First-principles data

- TaNi7 in Fm-3m, +3% [110] uniaxial strain: PBEsol+SOC DOS near EF (about ±0.2 eV) 1.265 states/eV per atom, maximum spin magnetic moment on a single atom 0.328 μ_B, maximum absolute local orbital moment 0.043 μ_B
- Ga7PAs6 in R3m, in the unit cell of Al7PAs6: PBEsol directionally averaged hole effective mass (harmonic mean) 0.081 mₑ
- CoAg5Al in I4mm: GAM net magnetic moment μ 0.26 μB per atom
- Ag2ZnSnS2Te2 in Aem2: PBEsol ΔEf -0.19 eV per atom
- MgZnO2 in Cm, +0.8% biaxial strain in the (001) plane: PBEsol elastic strain energy 0.709 meV atom⁻¹, mean in-plane stress σ∥ (positive = tensile) 1.387 GPa
- UBiTe in P4/nmm: mBEEF net magnetic moment μ 0.93 μB per atom [experiment: saturation moment per atom 0.7333 μB (single crystal, along c, 2 K, VSM magnetisation against field)]
- CuS2O7 in P-1: GAM theoretical band gap 0.28 eV
- NiFe2TiO6 in R3: PET-OMat-S (machine-learned potential) lowest optical phonon frequency at Γ (imaginary shown as negative) 172.8 cm⁻¹
- Hf2ZrSnS8 in P1, external pressure of 1 GPa: r²SCANh theoretical smallest direct gap 1.626 eV
- NaScS2 in R-3m, +3% uniaxial strain along [11-20]: QSGW theoretical smallest direct gap 4.871 eV
- AgCuHgGeTe4 in C2, C2 ordering: HSE06 DOS near EF (about ±0.4 eV) 0.236 states/eV per atom
- Ti3Si4C7 in R3m: r2SCAN lattice parameter a 3.165 Å, c 55.66 Å, mass per unit volume 3.507 g cm⁻³, mean nearest-neighbor separation 1.927 Å, shortest C–X distance (X in the first shell) 1.883 Å, distance from carbon to the furthest atom in its first coordination sphere 2.086 Å
- Ta6CuC3S6 in C2/m: LDA DOS near EF (about ±0.4 eV) 0.272 states/eV per atom
- MgBeHg4Se6 in P3m1: LDA theoretical band gap 0.00 eV
- Hg2Sn2S3Te in P4mm: PBEsol ΔEf -0.24 eV per atom
- Cu2SnSiF12 in P-1: r2SCAN theoretical band gap 0.80 eV
- U3O8 in Cmmm, (010) in-plane biaxial strain of +2.25%, no out-of-plane cell relaxation: PBEsol+SOC (remark: doubtful) net magnetic moment μ 0.10 μB per atom
- MgHg4SSe4 in R3m: r2SCAN mass per unit volume 6.906 g cm⁻³, mean nearest-neighbor separation 2.615 Å, lattice parameter a 4.313 Å, c 52.60 Å, average nearest-neighbor distance at the 4-coordinate Hg site 2.651 Å
- Ba2CrNbO6 in Fm-3m, +1.6% [111] uniaxial strain: r²SCAN+rVV10 (remark: not the ground state) maximum spin magnetic moment on a single atom 2.761 μ_B
- stannite Cu2CdSiTe4 in I-42m: revPBE0 theoretical smallest direct gap 1.973 eV
- In3Te4 in R-3m, under +6.75% shear between [11-20] and [0001]: r²SCAN+D3(BJ) DOS near EF (about ±0.2 eV) 0.194 states/eV per atom, elastic strain energy 4.476 meV atom⁻¹, shear stress τ 0.654 GPa
- BaAuAl in Pnma: MACE-MPA-0 (machine-learned potential) (remark: without LO-TO splitting) highest phonon wavenumber at q = 0 (without LO–TO splitting) 251 cm⁻¹
- Ir2Ni12CuAg in Cmmm: r2SCAN (remark: doubtful: two programs disagree under PBEsol) net magnetic moment μ 0.64 μB per atom
- Al2Ga2S5Se in C2, (001) in-plane biaxial strain of -1.5%: HSE06 theoretical band gap 2.00 eV